{"formula": "cadmium(II) selenide (CdSe)", "sg": "P4_2/mnm", "case": "+1.5% biaxial strain in the (100) plane", "xc": "PET-OMat-S (machine-learned potential)", "energy relative to the unstrained cell [meV/atom]": 2.133, "mean in-plane stress, positive in tension [GPa]": 0.738}
{"formula": "Ag6SnSO8", "sg": "I4_1/amd", "case": "+2% biaxial strain in the (110) plane, other dimensions held", "xc": "DFT-PBEsol", "energy relative to the unstrained cell [meV/atom]": 4.641, "mean in-plane stress, positive in tension [GPa]": 2.886}
{"formula": "InMnAu2", "sg": "Fm-3m", "xc": "DFT-r2SCAN", "volume [Å³ per atom]": 18.0}
{"formula": "NaSrSb", "sg": "P63/mmc", "case": "+0.5% uniaxial strain along [1-100]", "xc": "rSCAN", "volume [Å³ per atom]": 32.0}
{"formula": "Sr2MgH6", "sg": "P-3m1", "case": "+2% uniaxial strain along [11-20], other dimensions held", "xc": "DFT-HSE06", "remark": "doubtful", "mean electron effective mass [electron masses]": 0.39}
{"formula": "Nb2NiSb", "sg": "P2_1/m", "case": "on the lattice of Nb2NiAs", "xc": "HISS", "calculated band gap [eV]": 0.00}
{"formula": "NaCl-type strontium monoxide", "xc": "DFT-r2SCAN", "volume [Å³ per atom]": 17.3, "experimental value": "volume = 17.19 Å³/atom (298 K, diffraction)"}
{"formula": "LuCr2AlO6", "sg": "R3", "xc": "DFT-HSE06", "volume [Å³ per atom]": 10.2}
{"formula": "Ge4SSeTe2", "sg": "I-42m", "xc": "DFT-PBEsol", "formation energy [eV per atom]": 0.14}
{"formula": "TlGaSeTe", "sg": "P-6m2", "xc": "HSE06+D3(BJ)", "calculated smallest direct gap [eV]": 0.267}
{"formula": "Mn4NiCu5", "sg": "P3m1", "xc": "MACE-MPA-0 (machine-learned potential)", "remark": "not the ground state", "formation energy [eV per atom]": 0.12}
{"formula": "Mg2WO5", "sg": "Cmcm", "xc": "WC", "remark": "doubtful: it includes the strain energy of another functional's geometry", "formation energy [eV per atom]": -2.49}
{"formula": "Pd5PtC2", "sg": "C2", "xc": "DFT-r2SCAN", "density [g/cm³]": 11.79, "mean distance to the nearest neighbour [Å]": 2.054, "lattice constant a [Å]": 8.819, "lattice constant b [Å]": 5.069, "lattice constant c [Å]": 5.613, "β of the conventional cell [°]": 122.5}
{"formula": "trilithium tantalate (Li3TaO4)", "sg": "I-43m", "xc": "DFT-PBEsol", "onset of strong absorption (10 per μm) [eV]": 5.111, "reflectance at 589 nm [%]": 13.14, "refractive index at 589 nm": 2.138, "extinction coefficient at 589 nm": 0.000, "refractive index at 193 nm": 1.991, "extinction coefficient at 193 nm": 1.293}
{"formula": "ScInSe3", "sg": "R3m", "xc": "PET-OMAD-S+D3(BJ) (machine-learned potential)", "shear modulus (Hill average) [GPa]": 19.26, "Young's modulus (Hill average) [GPa]": 50.88, "elastic constant C11 [GPa]": 78.21, "elastic constant C12 [GPa]": 33.69, "elastic constant C13 [GPa]": 30.70, "elastic constant C33 [GPa]": 80.16}
{"formula": "Hf6ScGaN", "sg": "F-43m", "xc": "DFT-HSE06", "density of states within about 0.2 eV of the Fermi level [states/eV per atom]": 0.906}
{"formula": "BaPb2Te2Se", "sg": "Immm", "xc": "DFT-r2SCAN", "formation energy [eV per atom]": -1.09}
{"formula": "Nb5Mo3", "sg": "P4/mmm", "case": "at 20 GPa", "xc": "DFT-r2SCAN", "lattice constant a [Å]": 3.150, "lattice constant c [Å]": 12.63, "density [g/cm³]": 9.967, "mean distance to the nearest neighbour [Å]": 2.707, "shortest distance from Nb to its first shell of neighbours [Å]": 2.700, "longest distance from Nb to its first shell of neighbours [Å]": 3.214}
{"formula": "B2 CoFe", "sg": "Pm-3m", "xc": "PET-OMat-S (machine-learned potential)", "volume [Å³ per atom]": 11.5, "experimental value": "volume = 11.66 Å³/atom (diffraction)"}
{"formula": "Na2ZnSiTe4", "sg": "I-4", "xc": "B3LYP", "calculated smallest direct gap [eV]": 2.934}
{"formula": "strontium dichloride (SrCl2)", "sg": "P-3m1", "xc": "rev-vdW-DF2", "formation energy [eV per atom]": -2.62, "experimental value": "SrCl2 (Fm-3m): formation enthalpy = -828.4 kJ/mol (298 K)"}
{"formula": "ScBiS3", "sg": "P-1", "xc": "SevenNet-l3i5 (machine-learned potential)", "formation energy [eV per atom]": -1.09}
{"formula": "Ru6Cd5P", "sg": "Immm", "case": "on the lattice of Ru6In5P", "xc": "HISS", "calculated band gap [eV]": 0.00}
{"formula": "GePTe3", "sg": "R-3", "xc": "MACE-MPA-0+D3(BJ) (machine-learned potential)", "volume [Å³ per atom]": 28.0}
{"formula": "CoPtAgCu", "sg": "Pmm2", "case": "on the lattice of CoNiAgCu", "xc": "DFT-PBEsol", "density of states within about 0.2 eV of the Fermi level [states/eV per atom]": 0.974, "mean Fermi velocity [10⁵ m/s]": 2.898, "spin polarisation near the Fermi level [%]": -57.30, "shear modulus (Hill average) [GPa]": 79.91, "Young's modulus (Hill average) [GPa]": 220.1, "largest spin moment on one atom [μB]": 1.465}
{"formula": "SbGa3N4", "sg": "Cm", "xc": "DFT-PBEsol", "hole mass (harmonic mean over directions) [m_e]": 0.746}
{"formula": "KCuF6", "sg": "R-3", "xc": "PET-MAD-S 1.6 (machine-learned potential)", "bulk modulus [GPa]": 24}
{"formula": "Rh3Co4Pt", "sg": "Pmm2", "xc": "mBEEF", "remark": "doubtful: it includes the strain energy of another functional's geometry", "formation energy [eV per atom]": -0.04}
{"formula": "Sb2SO6", "sg": "Ccce", "case": "on the lattice of Sb2SeO6", "xc": "SCAN", "hole mass (harmonic mean over directions) [m_e]": 1.351, "median energy of the optical transitions [eV]": 6.093}
{"formula": "CsRbMnCl4Br2", "sg": "I-4m2", "xc": "PET-OMat-S (machine-learned potential)", "volume [Å³ per atom]": 32.4}
{"formula": "TaMnIr2", "sg": "Pmmm", "xc": "r²SCAN-L", "remark": "not the ground state", "net magnetic moment [μB per atom]": 0.00}
{"formula": "Au8Zn2Ga", "sg": "C2/m", "xc": "DFT-PBEsol", "density of states within about 0.4 eV of the Fermi level [states/eV per atom]": 0.280}